DFT results

Calculations on Fe4Ir intermetallic [I4/m] with DFT (PBEsol) yield a net magnetization of 2.0 μB/atom. Calculations on the palladium germanide Pd3Ge [P63/mmc] with DFT (PBEsol) yield an atomic volume of 14 Å^3/atom. With PBEsol+D4, we obtain for the cesium gold hydride Cs2AuH5 [I4mm] (biaxially strained by -1% in the (001) plane) an effective mass of electrons of 0.69 m0. With DFT-LDA, we obtain for Pb2SO [Pmma] a density of states N(E) averaged over approximately E_F ± 0.2 eV of 0.060 states/eV per atom. Calculations on the lithium actinium iron hydride LiAcFeH6 [P3m1] (-1.5% uniaxial deformation along [0001]) with HSE06 hybrid DFT yield a calculated smallest direct gap of 2.813 eV, an E_strained − E_unstrained of 0.763 meV atom⁻¹ and a uniaxial stress (tension positive) of -1.482 GPa. In the lab, C3H6NSb (C2/c) shows a = 11.313, b = 6.175, c = 16.701 Å (single crystal, 173 K, single-crystal X-ray diffraction, on the paper's own axes). Calculations on C3H6NSb [C2/c] (at a pressure of 4 GPa) with r2SCAN+D3(BJ) yield an a-axis lattice constant of 10.24 Å, a b-axis lattice constant of 5.898 Å, a lattice parameter c of 14.83 Å, a mass per unit volume of 2.811 g/cm3, an average nearest-neighbor distance ⟨d_NN⟩ of 1.192 Å and a minimum first-shell coordination distance d_min of H of 1.083 Å. Calculations on the tantalum niobium carbide Ta2NbC3 [Cmmm] with AM05 (remark: doubtful: it includes the strain energy of another functional's geometry) yield a heat of formation of -0.7 eV atom⁻¹. With MACE-MPA-0 (machine-learned potential), we obtain for the lanthanum chromium silicide LaCr2Si2 [I4/mmm] (+1.6% uniaxial deformation along [110]) an atomic volume of 18 Å^3/atom. Calculations on Zr5Rh4Co [P4/mmm] with DFT (PBEsol) yield an atomic volume of 17 Å^3/atom. With DFT (PBEsol), we obtain for the barium gallium oxide Ba2GaO4 [I4/mmm] a stiffness matrix element C33 of 160.8 GPa, a stiffness matrix element C44 of 38.21 GPa, a Poisson's ratio (Voigt–Reuss–Hill average) of 0.321, a polycrystalline longitudinal sound velocity of 4.828 km/s, a shear sound speed (polycrystalline) of 2.477 km/s and an elastic Debye temperature θ_D of 335.3 K. With HSE06 hybrid DFT, we obtain for the yttrium tin bismuth sulfide Y4SnBiS2 [P2/m] a density of states N(E) averaged over approximately E_F ± 0.2 eV of 0.292 states/eV per atom, a Hill shear modulus of 41.55 GPa, a Hill-averaged Young's modulus of 103.8 GPa, a Poisson's ratio (Voigt–Reuss–Hill average) of 0.249, a polycrystalline longitudinal sound velocity of 4.543 km/s and a shear sound speed (polycrystalline) of 2.626 km/s. Calculations on the lithium molybdenum sulfide Li2MoS4 [I-42m] with vdW-DF2 yield a hole effective mass (harmonic mean over directions) of 1.625 m0. With PET-OMat-S (machine-learned potential), we obtain for RhTeBr [P3m1] (remark: doubtful: it includes the strain energy of another functional's geometry) a heat of formation of -0.5 eV atom⁻¹. With DFT-LDA, we obtain for the cobalt gallium germanide CoGaGe [P4/nmm] (biaxially strained by +2.4% in the (001) plane) (remark: doubtful: the smearing may have much effect on the result) a net magnetization of 0.1 μB/atom. With LC-ωPBE, we obtain for the lutetium tungsten nitride LuWN3 [C2/m] a calculated smallest direct gap of 6.932 eV. Calculations on Sc3Sn3Si2 [P-62m] (+1.8% shear strain between [1-100] and [11-20]) with r2SCAN meta-GGA yield a density of states N(E) averaged over approximately E_F ± 0.2 eV of 0.516 states/eV per atom, an E_strained − E_unstrained of -0.504 meV atom⁻¹ and a shear stress of -0.244 GPa. With r2SCAN meta-GGA, we obtain for Ga5Al2As5Sb2 [R3m] (+4.5% strain along the [0001] axis, no transverse cell relaxation) an E_strained − E_unstrained of 19.71 meV atom⁻¹ and a uniaxial stress (tension positive) of 5.577 GPa. With DFT (PBEsol), we obtain for germanium monoselenide [P63/mmc] a density of states N(E) averaged over approximately E_F ± 0.2 eV of 0.168 states/eV per atom and a Fermi velocity averaged over the Fermi surface of 6.801 10⁵ m/s. With PET-OMat-S+D3(BJ) (machine-learned potential), we obtain for Hg3S2Se [P63mc] (biaxially strained by +1% in the (0001) plane) an E_strained − E_unstrained of 1.372 meV atom⁻¹ and a mean in-plane normal stress in the tension-positive convention of 0.822 GPa. With DFT (PBEsol), we obtain for the lithium manganese bismuth oxide LiMnBiO [Pmma] a largest local magnetic moment (spin contribution) of 2.969 μ_B. With HSE06+D3(BJ), we obtain for C12H16NiO2S8 [P-1] (at a pressure of 4 GPa) (remark: without LO-TO splitting) an ω_max(Γ) of 3186 1/cm. With r2SCAN meta-GGA, we obtain for A15 Nb3Ir a density of states N(E) averaged over approximately E_F ± 0.2 eV of 0.602 states/eV per atom. With HSE06+BSE, we obtain for the barium lanthanum oxide Ba2La2O5 [P21/c] (remark: doubtful) a ground-state direct-exciton binding energy of 0.706 eV. Calculations on ZrMn6GaPb5 intermetallic [P-6m2] with DFT (PBEsol) (remark: not the ground state) yield a heat of formation of 0.2 eV atom⁻¹. With r2SCAN+rVV10, we obtain for FeC6Si2N6 [P-3m1] (remark: without LO-TO splitting) an ω_max(Γ) of 2264 1/cm. Calculations on Al2CoSn intermetallic [P63/mmc] (at the lattice parameters of Mg2CoSn) with DFT (PBEsol) yield a net magnetization of 0.1 μB/atom. With WC, we obtain for Rh5NiAl6 intermetallic [Cmmm] a density of states N(E) averaged over approximately E_F ± 0.4 eV of 0.404 states/eV per atom. With HSE06 hybrid DFT, we obtain for CuCN [P6mm] a calculated VBM–CBM gap of 3.1 eV. Calculations on ScCd2Zn [Fm-3m] (on the lattice of ScAu2Zn) with PET-MAD-S 1.6 (machine-learned potential) yield a compression modulus of 119 GPa. Calculations on the barium titanium niobium oxide Ba2TiNbO6 [P4/mmm] with N12 yield a density of states N(E) averaged over approximately E_F ± 0.2 eV of 0.231 states/eV per atom. With PET-OMAD-S (machine-learned potential), we obtain for the calcium copper oxide CaCu2O3 [Pmmn] (+3% strain along the [100] axis, no transverse cell relaxation) an E_strained − E_unstrained of 6.841 meV atom⁻¹ and a uniaxial stress (tension positive) of 5.679 GPa. With PET-MAD-S 1.6 (machine-learned potential), we obtain for Pb2CdSSe2 [I4mm] (biaxially strained by -1.6% in the (001) plane) an E_strained − E_unstrained of 5.137 meV atom⁻¹ and a mean in-plane normal stress in the tension-positive convention of -2.019 GPa.